When Al3P2As (I-4m2) is calculated with GFN1-xTB (tight binding) (remark: without LO-TO splitting), the highest-frequency Γ mode without LO–TO splitting is 405 cm-1.
We ran PET-OMAD-S (machine-learned potential) on Ruddlesden-Popper Sr2TiO4 (I4/mmm) (+1.5% biaxial strain in the (110) plane, other dimensions held) (remark: without LO-TO splitting) and found that its highest-frequency Γ mode without LO–TO splitting is 518 cm-1. Measurements on unstrained Sr2TiO4 (I4/mmm) find a highest zone-centre phonon of 578 cm⁻¹ (powder, Raman).
When Zn3CoN (P4/mmm) (+1% uniaxial strain along [001]) is calculated with SevenNet-0 (machine-learned potential) (remark: without LO-TO splitting), the highest-frequency Γ mode without LO–TO splitting is 625 cm-1.
We ran PBEsol on Li2ZnSiS2Se2 (C2, monoclinic) (remark: without LO-TO splitting) and found that its highest-frequency Γ mode without LO–TO splitting is 508 cm-1.